TiMnFePt (space group F-43m, #216) was studied in DFT-PBEsol, where its lowest q = 0 optical phonon frequency ν_opt (minus sign if imaginary) equals 178.6 1/cm.

A sheet of CuSO4 (space group P21/m) (1 layer) was studied in r²SCAN+D4 (remark: not the ground state), where its maximum spin magnetic moment on a single atom equals 0.670 μB.

Sr2SiGeF2 (space group Cm) was studied in hybrid DFT (HSE06), where its V/N equals 20.6 Å³ per atom.

The (010) surface plane of InAl2As3 (space group Cc, #9) (d_slab = 18.5 Å) was studied in SOGGA, where its calculated energy band gap equals 0.95 eV.

A neutral Va_Si center in V4C2Si (space group Cmcm, #63) (supercell size: 42 atoms, reference: pure elements) was studied in DFT (r2SCAN), where its formation energy E_f equals 1.99 eV.

Within DFT-PBEsol, YMnVSi2 (space group I-4m2, #119) (remark: doubtful) is found to have a V/N of 15.6 Å³ per atom.

Within r²SCAN+D3(BJ), Mo4S2Se5Te (space group Pm, #6) is found to have a lattice constant a of 5.701 angstrom, a length of lattice vector b of 3.295 angstrom and a cell length c of 13.08 angstrom.

Within DFT-PBEsol, the (100) surface of CoPt4Cu5 (space group P-1) (8.5 Å film) is found to have a surface energy of 2.13 J/m².

An In_Co center (site 1 of 2) in Co3Se4O10Cl2 (space group C2/m, #12) (1/6 substitution) was studied in vdW-DF2, where its maximum spin magnetic moment on a single atom equals 2.495 μB.

A two-dimensional structure of MnNiS4 (space group C2/m, #12) (1-layer slab) was studied in r²SCAN+rVV10, where its CBM depth below vacuum equals 5.85 eV.

Within DFT (r2SCAN), a Ge_V center in Ba3V2O8 (space group R-3m, #166) (1/8 substitution) is found to have a substitution energy of 5.94 eV.

Ta2W2S7Te (space group P1, #1) was studied in DFT (LDA), where its electronic density of states near the Fermi level (within about 0.4 eV) equals 0.468 states/eV per atom.

Within DFT (LDA), a neutral Hf_Pt center (site 2 of 2) in HfTiPt2Se8 (space group C2, #5) (supercell size: 36 atoms, reference: pure elements) (remark: doubtful: it includes the strain energy of another functional's geometry) is found to have a formation energy E_f of -2.86 eV.

Ga substituting for Pt in PtBr2I2 (space group C2/m) (1 in 5) was studied in HSE06+D3(BJ), where its calculated maximum bandgap in the neighbourhood of the Fermi energy equals 1.220 eV and its calculated energy gap between occupied and unoccupied states equals 0.000 eV.

A Pb_In center in La3RuIn (space group R3c, #161) (1/6 substitution) was studied in DFT-PBEsol, where its substitution energy equals -0.32 eV.

A (0001) thin film of Ge3N4 (thickness ≈ 8 Å, As substituted for the outermost N) was studied in DFT (r2SCAN), where its calculated smallest direct gap equals 1.303 eV.

A neutral O_i center in Sc3InGaN5 (space group R3m, #160) (supercell size: 40 atoms, reference: pure elements) was studied in r²SCAN+D3(BJ)-ATM (remark: doubtful: it includes the strain energy of another functional's geometry), where its formation energy E_f equals 0.81 eV.

Within hybrid DFT (HSE06), a (110) thin film of HfTiCu (thickness ≈ 11 Å, Au substituted for the outermost Cu) (remark: doubtful) is found to have a WF of 4.02 eV.

A neutral Pt-on-Ru antisite (6-fold site) in La8Ru3Pt2 (space group P-1) (26-atom cell, from the pure elements) was studied in DFT (r2SCAN), where its formation energy E_f equals -1.90 eV.

φ-AgIn2 (space group I4/mcm) was studied in HISS, where its electronic density of states near the Fermi level (within about 0.4 eV) equals 0.340 states/eV per atom.

Within DFT (r2SCAN), the (001) surface of In3Te (space group Pnma) (6.5 Å film) (remark: doubtful) is found to have a surface energy of 0.25 J/m².

Ca2MgCu3Sn4 (space group C222) was studied in DFT (r2SCAN), where its lattice constant a equals 6.181 angstrom, its length of lattice vector b equals 6.203 angstrom and its cell length c equals 11.54 angstrom.

The (101) surface plane of ZrTiPd (space group P4/mmm, #123) (d_slab = 12.2 Å) was studied in hybrid DFT (HSE06), where its WF equals 3.15 eV.

SrRh2 (space group P6_3/mmc, #194) was studied in hybrid DFT (HSE06), where its electronic density of states near the Fermi level (within about 0.4 eV) equals 0.629 states/eV per atom.

Al2PAs (space group R3m, #160) was studied in DFT (r2SCAN), where its lattice constant a equals 3.940 angstrom and its cell length c equals 77.24 angstrom.

Within DFT-PBEsol, Pt2PdGe (space group C2/m, #12) is found to have an electronic density of states near the Fermi level (within about 0.4 eV) of 0.319 states/eV per atom.

A C_Si center (site 6 of 9) in Si (space group P2_1/m, #11) (1/36 substitution) was studied in RS-DDH, where its calculated maximum bandgap in the neighbourhood of the Fermi energy equals 0.861 eV and its calculated energy gap between occupied and unoccupied states equals 0.861 eV. In experiments on undoped Si (diamond cubic, Fd-3m), the band gap is 1.1 eV.

AsO2 (space group Pnma, #62) was studied in HSE06+D3, where its calculated smallest direct gap equals 5.746 eV.

A S_O center in AgNCO (space group R-3, #148) (1/6 substitution) was studied in DFT-PBEsol, where its substitution energy equals 0.82 eV.

A Se_O center (site 2 of 3) in SrTa4O11 (space group P6_322, #182) (1/22 substitution) was studied in TASK, where its calculated maximum bandgap in the neighbourhood of the Fermi energy equals 3.084 eV and its calculated energy gap between occupied and unoccupied states equals 3.084 eV.

A neutral v_Ba center in Ba2Cu4SnGe3 (space group P-4m2, #115) (supercell size: 30 atoms, reference: pure elements) was studied in hybrid DFT (HSE06) (remark: doubtful: it includes the strain energy of another functional's geometry), where its formation energy E_f equals 3.60 eV.

Within r²SCAN+SOC, the (101) surface plane of CaLaCo4P4 (space group P4/mmm, #123) (d_slab = 3.5 Å) is found to have a surface energy of 1.31 J/m².